LaSc3S4 [Pm-3m] was studied in GGA-PBEsol, where its lowest optical phonon frequency at Γ (imaginary shown as negative) equals 92.33 cm⁻¹.

Within r2SCAN+SOC, HfAg [P2_1/m] is found to have a density of states within about 0.2 eV of the Fermi energy of 0.986 states/eV per atom and an average vF of 2.530 10⁵ m/s.

Zr2N2Se [P6_3/mmc] was studied in PET-OMAD-S+D3(BJ) (machine-learned potential), where its lowest optical phonon frequency at Γ (imaginary shown as negative) equals 78.87 cm⁻¹.

CuPd2In3 [P-3m1] was studied in SevenNet-0 (machine-learned potential), where its lowest optical phonon frequency at Γ (imaginary shown as negative) equals 38.82 cm⁻¹.

Within HSE, Au2CaSiTe4 [I-42m] is found to have an average electron effective mass of 0.10 mₑ.

YVS4 [P-1] (pressure: 2 GPa) was studied in r2SCAN+D3(BJ), where its mean atomic volume equals 22.6 A^3/atom.

Within DD-RSH-CAM, Rb2SrCd2S4 [C2/m] ((001) plane strained biaxially by +2%, remaining dimensions unchanged) is found to have a computed Eg (direct) of 3.559 eV.

Within rVV10, ZrNb2Se4Te2 [P3m1] is found to have a mean atomic volume of 25.3 A^3/atom.

AlPd2Ga [Cmcm] was studied in PET-OMat-S (machine-learned potential), where its mean atomic volume equals 14.8 A^3/atom.

Within GGA-PBEsol, Cs2PdTe2 [Immm] is found to have a formation energy from the elements of -0.80 eV/atom.

Within PBEsol on HSE06 bands + SOC, B4P3Sb [Amm2] (-0.75% strain applied along the [100] axis) (remark: doubtful) is found to have a mean mobility of electrons over crystal directions at 300 K of 775.2 cm² V⁻¹ s⁻¹, a μn (∥ stress, 300 K) of 567.2 cm² V⁻¹ s⁻¹, a μn (⊥ stress, avg., 300 K) of 879.2 cm² V⁻¹ s⁻¹, a hole mobility μh at 300 K (averaged over directions) of 2123 cm² V⁻¹ s⁻¹, a μp (∥ stress, 300 K) of 3926 cm² V⁻¹ s⁻¹ and an average hole mobility perpendicular to the stress at 300 K of 1222 cm² V⁻¹ s⁻¹.

Within HSE, magnesium molybdate [P2_1/c] (remark: without LO-TO splitting) is found to have an ω_max(Γ) of 1042 cm⁻¹.

Within r²SCAN, Ag2SrO2 [C2/c] (remark: doubtful) is found to have an average electron effective mass of 0.87 mₑ.

BaMgSiSn2 [I-4m2] was studied in HSE, where its lowest optical phonon frequency at Γ (imaginary shown as negative) equals 30.66 cm⁻¹.

Zr3WO8 [P1] was studied in HSE (remark: doubtful: it includes the strain energy of another functional's geometry), where its energy relative to the composition-weighted average of ZrO2 and WO2 in their P21/c forms equals 74.18 meV atom⁻¹.

Within GGA-PBEsol, hexagonal lanthanum(III) oxide [P-3m1] is found to have an average κL at 300 K of 3.858 W/(m·K), a κL (⊥ c, 300 K) of 3.959 W/(m·K), a c-axis lattice thermal conductivity at 300 K of 3.656 W/(m·K) and an average lattice thermal conductivity of the isotopically pure crystal at 300 K of 3.859 W/(m·K).

ScInGaN3 [P3m1] (at 6 GPa) was studied in r²SCAN, where its lowest optical phonon frequency at Γ (imaginary shown as negative) equals 117.3 cm⁻¹, its average κL at 300 K equals 9.134 W/(m·K), its κL (⊥ c, 300 K) equals 9.401 W/(m·K), its c-axis lattice thermal conductivity at 300 K equals 8.601 W/(m·K) and its average lattice thermal conductivity of the isotopically pure crystal at 300 K equals 9.163 W/(m·K).

LaCu2Au [P4/mmm] was studied in vdW-DF3-opt1, where its formation energy from the elements equals -0.02 eV/atom.

RhCu2Al4 [I4/mmm] was studied in MACE-MPA-0 (machine-learned potential) (remark: without LO-TO splitting), where its ω_max(Γ) equals 345 cm⁻¹.

Within PET-OMAD-S (machine-learned potential), CsLi2TeCl [I4mm] is found to have an incompressibility of 13 GPa.

Within SevenNet-l3i5 (machine-learned potential), SrCuIn2Ge [I4mm] is found to have a mean atomic volume of 23.4 A^3/atom.

Within GGA-PBEsol, Ta2CrRuN2 [P4mm] is found to have a density of states within about 0.4 eV of the Fermi energy of 0.810 states/eV per atom, a maximum phonon frequency at Γ (simulation cell) of 618.0 cm⁻¹ and an energy relative to the composition-weighted average of TaCrN and TaRuN in their P4/nmm forms of 12.77 meV atom⁻¹.

monoclinic nitrogen(IV) oxide (pressure: 4 GPa) was studied in PBEsol+D3, where its mean atomic volume equals 10.3 A^3/atom. In the lab, NO2 (P21/c) at ambient pressure shows a volume of 13.54 Å³/atom (228 K, diffraction).

Within vdW-DF2, TaAlB [Cmcm] is found to have a density of states within about 0.2 eV of the Fermi energy of 0.335 states/eV per atom.